DFT results

Li2BiSe3 (P-1) was studied in the RPA on the volume (on r²SCAN's orbitals), where its volume in the random-phase approximation equals 24.25 Å³/atom.
trigonal Na3InCl6 (P-31c, no. 163) was studied in the RPA on the volume (on PBEsol's orbitals), where its volume in the random-phase approximation equals 25.23 Å³/atom.
tetragonal Ta5GaB2 (I4/mcm, no. 140) was studied in the RPA on the volume (on r²SCAN's orbitals), where its volume in the random-phase approximation equals 14.15 Å³/atom.
Mg3Ga2Se6 (R3) was studied in the RPA on the volume (on r²SCAN's orbitals), where its volume in the random-phase approximation equals 25.99 Å³/atom.
tetragonal AgAlSnTe4 (I-4, no. 82) was studied in the RPA on the volume (on r²SCAN's orbitals), where its volume in the random-phase approximation equals 32.88 Å³/atom.
trigonal Ca3Ag2Zn2P4 (P-3m1, no. 164) was studied in the RPA on the volume (on r²SCAN's orbitals), where its volume in the random-phase approximation equals 20.28 Å³/atom.
Within the RPA on the volume (on r²SCAN's orbitals), KZrS2 (R-3m) is found to have a volume in the random-phase approximation of 22.14 Å³/atom.
Within the RPA on the volume (on r²SCAN's orbitals), monoclinic MgSbF5 (P2_1/c, no. 14) is found to have a volume in the random-phase approximation of 13.50 Å³/atom.
As measured, NbFeB (P-62m) has a volume of 11.22 Å³/atom (diffraction). hexagonal NbFeB (P-62m, no. 189) was studied in the RPA on the volume (on r²SCAN's orbitals), where its volume in the random-phase approximation equals 11.06 Å³/atom.
tetragonal MgInGaTe4 (I-4, no. 82) was studied in the RPA on the volume (on r²SCAN's orbitals), where its volume in the random-phase approximation equals 33.19 Å³/atom.
orthorhombic ScHfSi2 (Amm2, no. 38) was studied in the RPA on the volume (on r²SCAN's orbitals), where its volume in the random-phase approximation equals 17.31 Å³/atom.
trigonal SrMg5Bi4 (P-3m1, no. 164) was studied in the RPA on the volume (on r²SCAN's orbitals), where its volume in the random-phase approximation equals 29.15 Å³/atom.